Simulation summary

With hybrid DFT (HSE06), we obtain for brucite MgH₂O₂ a computed minimum direct band gap of 6.411 eV. Calculations on C1 P1 Zr2 (P3̄m1, no. 164) with DFT (r2SCAN) yield a N(E) within ~0.2 eV of EF of 0.543 states/eV per atom, an average vF of 3.278 10⁵ m/s, a Voigt–Reuss–Hill shear modulus of 74.19 GPa, a VRH-averaged elastic modulus E of 194.5 GPa, a C11 of 300.6 GPa and a C12 of 106.3 GPa. Calculations on Cd4 S1 Se3 (Cm, no. 8) with vdW-DF-cx (remark: doubtful: it includes the strain energy of another functional's geometry) yield a mixing energy relative to CdSe and CdS in the P63mc structure of 4.476 meV atom⁻¹. Calculations on BeZn2S2Se (P3m1) (-1.5% biaxial strain in the (0001) plane) with PET-OMat-S (machine-learned potential) yield a κl,avg (300 K) of 10.03 W/m-K, a κL perpendicular to c at 300 K of 11.15 W/m-K, a lattice thermal conductivity in the c direction at 300 K of 7.796 W/m-K and a Tr(κL)/3 at 300 K with zero isotopic mass variance of 10.45 W/m-K. Calculations on TiNiGe half-Heusler with DFT (LDA) yield a formation energy from the elements of -0.78 eV per atom. With PET-OMat-S+D3(BJ) (machine-learned potential), we obtain for Al1 Ga1 Sb2 (P4̄m2, no. 115) (+2.25% (001) biaxial strain) a κl,avg (300 K) of 29.17 W/m-K, a κL perpendicular to c at 300 K of 30.04 W/m-K, a lattice thermal conductivity in the c direction at 300 K of 27.43 W/m-K and a Tr(κL)/3 at 300 K with zero isotopic mass variance of 29.71 W/m-K. Calculations on B2 CoAl (Pm-3m) (+0.8% biaxial strain in the (001) plane) with DFT-PBE yield a N(E) within ~0.2 eV of EF of 0.461 states/eV per atom, an average vF of 3.038 10⁵ m/s, a direction-averaged Drude plasma frequency of 3.923 eV, a ħω_p,ab of 3.943 eV, a ħω_p,c of 3.883 eV and a (ρλ)_avg over directions of 17.35 10⁻¹⁶ Ω m². Calculations on Ag1 Ni1 Sn2 (P3̄m1, no. 164) with MACE-MPA-0 (machine-learned potential) yield a C44 of 35.20 GPa, a polycrystalline Poisson's ratio ν (Hill average) of 0.310, a longitudinal sound speed in the polycrystalline material of 3.621 km s⁻¹, a vt (polycrystal) of 1.900 km s⁻¹ and a Debye temperature from elastic constants of 230.7 K. With DFT (r2SCAN), we obtain for Hg1 Se2 Zn1 (P3m1, no. 156) (remark: doubtful: the gap is so narrow that the bands may be inverted) a hole conductivity effective mass (directional harmonic mean) of 0.085 m_e. With DFT-PBEsol, we obtain for Bi1 Fe1 Nb1 (F4̄3m, no. 216) (cell parameters taken from NbFeSb) a maximum site-projected spin moment of 0.000 Bohr magnetons. Calculations on C1 Mo1 N2 Nb2 (P6̄m2, no. 187) with DFT (r2SCAN) (remark: doubtful) yield a phonon-limited resistivity along the c axis at 300 K of 226.3 μΩ cm. With DFT-PBE, we obtain for rutile GeO2 (P42/mnm) (-1.2% biaxial strain in the (001) plane) a lowest zone-centre optic mode frequency (negative when imaginary) of 164.4 1/cm. Calculations on As2 Ca1 Zn2 (P3̄m1, no. 164) with DFT-PBEsol yield a unit-cell parameter a of 4.125 Å, a cell length c of 6.914 Å, a density of 5.227 g/cm^3 and a mean NN distance of 2.598 Å. As measured, it has a = 4.162, c = 7.01 Å (diffraction) and a density of 5.06 g/cm³ (CaAl2Si2 type, X-ray density, X-ray diffraction). With PBEsol+D3, we obtain for wurtzite AlN (P6₃mc, no. 186) (+2% (0001) biaxial strain) a CBM effective mass of 0.29 m_e. With revPBE, we obtain for antifluorite Li₂S (applied [110]–[001] shear of +4.5%) a lowest zone-centre optic mode frequency (negative when imaginary) of 288.8 1/cm. With PET-OMAD-S (machine-learned potential), we obtain for 2H-LiNbS₂ (P6₃/mmc, no. 194) a bulk elastic modulus of 80 GPa.